Calculated properties

orthorhombic CaAu5GaGe (space group Imm2)
functional: rev-vdW-DF2
calculated bandgap energy: 0.00 eV

Ta2NbP, (010) film, about 14 Å thick (on the ordered crystal's own axes), with Mo for the outermost Nb
functional: PBEsol
calculated bandgap energy: 0.00 eV

tetragonal La3W2N6 (space group I4/mmm)
functional: N12
calculated bandgap energy: 0.00 eV

orthorhombic CoAsO4 (space group Imma)
functional: HSE12
calculated bandgap energy: 4.93 eV

monoclinic Cu4Hg2PbGeS6Se2 (space group Cm)
functional: PBEsol
calculated bandgap energy: 0.00 eV

ZrSe2 (space group P63mc), sheet, 1 layer
functional: HSE06+D3
calculated bandgap energy: 1.20 eV
experimental value: ZrSe2 (P-3m1): band gap 1.1 eV (film, doped, 1 layer, 300 K, ARPES)

(100)-oriented tetragonal Y2MnAsO8 surface (space group I-4m2), d_slab = 3.5 Å
functional: HSE06
calculated bandgap energy: 3.15 eV

(0001)-oriented rhombohedral MnPt3Sb8 surface (space group R-3), d_slab = 3.7 Å
functional: PBEsol+DMFT
remark: not the ground state
calculated bandgap energy: 0.00 eV

cubic RbKNaCuF6 (space group F-43m)
functional: HSE06
calculated bandgap energy: 3.61 eV

Zr6C5O (space group C2/m), (010) surface, 4.9 Å film
functional: LDA
calculated bandgap energy: 0.00 eV

(001)-oriented monoclinic La8PdSn2 surface (space group C2/m), d_slab = 6.4 Å
functional: r2SCAN
calculated bandgap energy: 0.00 eV

(0001)-oriented trigonal Ag8Cu surface (space group P-31m), d_slab = 13.9 Å
functional: BEEF-vdW
calculated bandgap energy: 0.00 eV

tetragonal gold(III) phosphate (space group I-4)
functional: vdW-DF3-opt2
calculated bandgap energy: 1.59 eV

(100)-oriented tetragonal Ta4FeCo surface (space group I422), d_slab = 12.1 Å
functional: HSE06
calculated bandgap energy: 0.00 eV

(100)-oriented tetragonal ScPd7As2 surface (space group I4/mmm), d_slab = 8.0 Å
functional: HSE06
calculated bandgap energy: 0.00 eV

(110)-oriented cubic MgRhNiIn surface (space group F-43m), d_slab = 8.8 Å
functional: HSE06
calculated bandgap energy: 0.00 eV

V9Ir (space group C2/m), (100) surface, 18.0 Å film
functional: HSE06
calculated bandgap energy: 0.00 eV

LiCdPSe4 (space group I-4)
functional: r2SCAN+D3(BJ)
calculated bandgap energy: 2.13 eV

(0001)-oriented rhombohedral Fe4Co3 surface (space group R-3m), d_slab = 17.0 Å
functional: PBEsol
calculated bandgap energy: 0.00 eV

Cd2ZnSe3 (space group Imm2)
functional: PBEsol
calculated bandgap energy: 0.63 eV
experimental value: Cd2ZnSe3 (alloy, P63mc): band gap 1.99 eV (295 K, photoluminescence)

rhombohedral HgInPSe (space group R3m)
functional: BEEF-vdW
calculated bandgap energy: 0.00 eV

(110)-oriented tetragonal Ag8Sb surface (space group I4/mmm), d_slab = 12.3 Å
functional: r2SCAN+SOC
calculated bandgap energy: 0.00 eV

(010)-oriented monoclinic Y2Cr2C3 surface (space group C2/m), d_slab = 6.7 Å
functional: HSE06
calculated bandgap energy: 0.00 eV

trigonal Ba3MnSb2O6 (space group P-3m1)
functional: HSE06
calculated bandgap energy: 0.00 eV